1. greenockite (CdS): revPBE+D3 (remark: of the electrons alone, at long wavelengths) refractive index 2.41, Δn 0.0196 [experiment: refractive index 2.506 (greenockite, at 589 nm), size of the birefringence 0.023 (hexagonal, at 589 nm)]
2. alpha-V2C: DFT-PBE cell volume per atom 10.9 Å3/atom [experiment: volume 10.99 Å³/atom (diffraction)]
3. AsSeI (space group P21/c): optB88-vdW cell volume per atom 30.5 Å3/atom [experiment: volume 30.09 Å³/atom (diffraction)]
4. Er (space group P63/mmc): MS2 (remark: 4f moments left out) spin contribution to the Er magnetic moment 0.00 μB [experiment: ordered moment 9 μB (hcp, for Er, neutron diffraction)]
5. Cs2Hg6S7 (space group P42nm): SCAN cell volume per atom 27.7 Å3/atom [experiment: volume 27.62 Å³/atom (215 K, diffraction)]
6. B6P (space group R-3m): PBE+D3 sound velocity, longitudinal 13.3 km s⁻¹, shear-wave speed 8.60 km s⁻¹, Debye temperature 1371 K [experiment: Debye temperature 1160 K (boron carbide type, from elastic constants, sound velocities)]
7. La3Ni (space group Pnma): DFT-PBEsol formation energy from the elements -0.16 eV atom⁻¹ [experiment: formation enthalpy -52.1 kJ/mol]
8. H-phase Ti2CS: revPBE+D3 cell volume per atom 11.8 Å3/atom [experiment: volume 12.49 Å³/atom (diffraction)]
9. Ba-I: r2SCAN0 single-crystal elastic constant C33 12.0 GPa, single-crystal elastic constant C44 9.8 GPa, single-crystal elastic constant C66 9.8 GPa [experiment: C44 10 GPa (bcc)]
10. Tl4CdI6 (space group P4/mnc), after r2SCAN+rVV10 structural relaxation: G₀W₀@HSE06 calculated minimum vertical gap between the valence and conduction bands 3.36 eV [experiment: band gap 2.8 eV (direct)]
11. CsTbCdSe3 (space group Cmcm), on the r2SCAN+rVV10 structure: CAM-B3LYP (remark: 4f levels left out) calculated minimum vertical gap between the valence and conduction bands 5.68 eV [experiment: band gap 2.67 eV (single crystal, (010) face)]
12. CsTi3Bi5 (space group P6/mmm): DFT-PBEsol net spin moment 0.00 μB per atom
13. rock-salt PbSe (space group Fm-3m): RPBE highest zone-center phonon frequency with LO-TO splitting 131 cm-1, ωLO(Γ) 131 cm-1 [experiment: zone-centre LO phonon 133 cm⁻¹ (NaCl type, 300 K)]
14. D03 Fe3Al: PBE0 a-axis lattice constant 5.908 Å [experiment: a = 5.79 Å (cF16)]
15. rock salt NaBr (space group Fm-3m): PBE0 (remark: without LO-TO splitting) highest phonon wavenumber at q = 0 (without LO–TO splitting) 128 cm-1 [experiment: NaBr (Fm-3m): highest zone-centre phonon 135 cm⁻¹ (film, far-infrared transmission)]
16. hexagonal CuSe: rev-vdW-DF2 cell volume per atom 20.2 Å3/atom [experiment: volume 19.31 Å³/atom (diffraction)]
17. NaV2O4 (space group C2/c): DFT-PBEsol sound velocity, longitudinal 6.02 km s⁻¹, shear-wave speed 3.23 km s⁻¹, Debye temperature 421 K
18. orthorhombic Sb2Se3 (space group Pnma): DFT-PBE static εr 64.7 [experiment: static permittivity 110 (approximate, at 10 GHz)]
19. SiI4 (space group Pa-3): vdW-DF3-opt2 cell volume per atom 40.3 Å3/atom [experiment: volume 42.98 Å³/atom (diffraction)]
20. Zr2Co (space group I4/mcm): BLYP a-axis lattice constant 6.374 Å, c 5.671 Å [experiment: a = 6.366, c = 5.477 Å (tetragonal, X-ray diffraction)]
21. alpha-Na2B4O7 (space group P-1): DFT-HSE06 calculated band gap 6.36 eV
22. InBr (space group Cmcm), after r2SCAN+rVV10 structural relaxation: DFT-r2SCAN electronic dielectric constant 7.46 [experiment: electronic permittivity 6.5]
23. Ruddlesden-Popper Ba3Zr2S7 (space group P42/mnm): DFT-r2SCAN energy required to separate the solid into free neutral atoms 5.36 eV atom⁻¹
24. KAg2PS4 (space group I-42m): DFT-r2SCAN energy required to separate the solid into free neutral atoms 3.32 eV atom⁻¹